La2NiAu3Ga4 (space group P-4m2)
functional: DFT-r2SCAN
formation energy: -0.69 eV per atom

Pt3Ga (space group P4/mbm)
functional: DFT-r2SCAN
volume: 15.0 Å³ per atom
observed: volume 14.76 Å³/atom (diffraction)

ScHfRh (space group P4/nmm)
functional: DFT-r2SCAN
elastic constant (C11): 176 GPa
elastic constant (C12): 104 GPa
elastic constant (C13): 87.9 GPa
elastic constant (C33): 153 GPa
elastic constant (C44): 58.0 GPa
elastic constant (C66): 57.3 GPa

BaPdO2 (space group P4/mmm)
functional: DFT-r2SCAN
electrons per atom (filled shells, Ba 5p): 5.9
band centre from the Fermi level (filled shells, Ba 5p): -11.34 eV
electrons per atom (filled shells, Pd 4d): 8.6
band centre from the Fermi level (filled shells, Pd 4d): -2.62 eV
electrons per atom (filled shells, O 2p): 5.2
band centre from the Fermi level (filled shells, O 2p): -2.87 eV

Fr3Lu(PO4)2 (space group P-3m1)
functional: DFT-r2SCAN
field gradient Vzz (Lu): 14.2 ×10²¹ V/m²
field gradient's asymmetry (Lu): 0.00
quadrupole coupling size (Lu): 1195 MHz
highest NQR line (Lu): 256 MHz
field gradient Vzz (P): -1.71 ×10²¹ V/m²
field gradient's asymmetry (P): 0.00

YRuGe (space group I4/mmm)
functional: DFT-r2SCAN
nearest neighbours (Ru–Ge): 2.59 Å
nearest neighbours (Y–Ru): 2.89 Å

Ag5In (space group Amm2)
functional: DFT-r2SCAN
states at the Fermi level: 0.24 per eV per atom

Ni4Pd2O9 (space group P-3c1)
functional: DFT-HSE06
sizes of the largest moments within atomic spheres (Ni): 1.61 μB

Ba2MgPd4Sb3 (space group P-4m2)
functional: DFT-r2SCAN
mean Bader basin volume (Ba): 26.1 Å³
mean Bader basin volume (Mg): 7.8 Å³
mean Bader basin volume (Pd): 24.8 Å³
mean Bader basin volume (Sb): 27.0 Å³

Li2CrHf2S6 (space group C2/m)
functional: DFT-r2SCAN
distance to the next valence band of its spin: 1.25 eV

C5H4ClNO3S (space group P21/c)
functional: r2SCAN+rVV10
field gradient Vzz (N): 2.19 ×10²¹ V/m²
field gradient's asymmetry (N): 0.10
quadrupole coupling size (N): 1.08 MHz
highest NQR line (N): 0.838 MHz
field gradient Vzz (S): 2.65 ×10²¹ V/m²
field gradient's asymmetry (S): 0.50

Y2IrGe2 (space group C2/m)
functional: DFT-r2SCAN
reflectance (450 nm): 44 %
reflectance (550 nm): 44 %
reflectance (633 nm): 45 %
reflectance (650 nm): 45 %

CaCuO2 (space group C2/m)
functional: DFT-r2SCAN
electron effective mass: 9.60 electron masses

CsAg2MoBr8 (space group P-1)
functional: r2SCAN+U+rVV10
field gradient Vzz (Cs): 5.37 ×10²¹ V/m²
field gradient's asymmetry (Cs): 0.49
quadrupole coupling size (Cs): 0.446 MHz
highest NQR line (Cs): 0.093 MHz
field gradient Vzz (Ag): -4.10 ×10²¹ V/m²
field gradient's asymmetry (Ag): 0.25

Mo4CrSi3 (space group I4/mcm)
functional: DFT-r2SCAN
volume: 13.8 Å³ per atom

Tl3GeTe3 (space group P-1)
functional: r2SCAN+rVV10
nearest neighbours (Ge–Ge): 2.44 Å
nearest neighbours (Ge–Te): 2.57 Å
nearest neighbours (Tl–Te): 3.28 Å

La6SbAs3Se2 (space group C2/m)
functional: r2SCAN+rVV10
states at the Fermi level per eV per atom of its element (Se 4p): 0.045

ordered CdTe0.5Se0.5 (space group I-42d)
functional: r2SCAN+rVV10 shifted to the HSE06 gap
refractive index at long wavelengths: 2.60
electronic permittivity: 6.77
refractive index at 589 nm: 2.85
birefringence at long wavelengths: 0.003
birefringence at 589 nm: 0.014
onset of direct absorption at 1 per μm: 1.53 eV

Ta2RuPt (space group I4/mmm)
functional: DFT-r2SCAN
plasma frequency: 6.35 eV
rms Fermi velocity: 6.30 ×10⁵ m/s
resistivity times mean free path: 8.14 ×10⁻¹⁶ Ω m²
lowest plasma frequency: 4.95 eV
highest plasma frequency: 6.95 eV
resistivity times mean free path along best axis: 6.83 ×10⁻¹⁶ Ω m²

orthorhombic lithium indium selenide
functional: r2SCAN+rVV10 shifted to the HSE06 gap
theoretical onset above band gap: 0.04 eV
onset of direct absorption at 10 per μm: 3.42 eV
direct absorption at 589 nm: 0.00 per μm
efficiency of an ideal solar cell 0.5 μm thick by direct absorption: 8.8 %

Mo2Mn3Fe (space group P63/mmc)
functional: DFT-r2SCAN
volume: 12.9 Å³ per atom

Sr2LaPaBi4 (space group P2/m)
functional: r2SCAN+rVV10
electron effective mass: 5.60 electron masses

Ba3Lu2IrO9 (space group P-3m1)
functional: r2SCAN shifted to the HSE06 gap
refractive index at long wavelengths: 2.35
electronic permittivity: 5.50
refractive index at 589 nm: 3.12
birefringence at long wavelengths: 0.051
birefringence at 589 nm: 0.577
onset of direct absorption at 1 per μm: 1.88 eV

BaFe2(SeO3)4 (space group P2/c)
functional: DFT-HSE06
theoretical least direct gap: 3.53 eV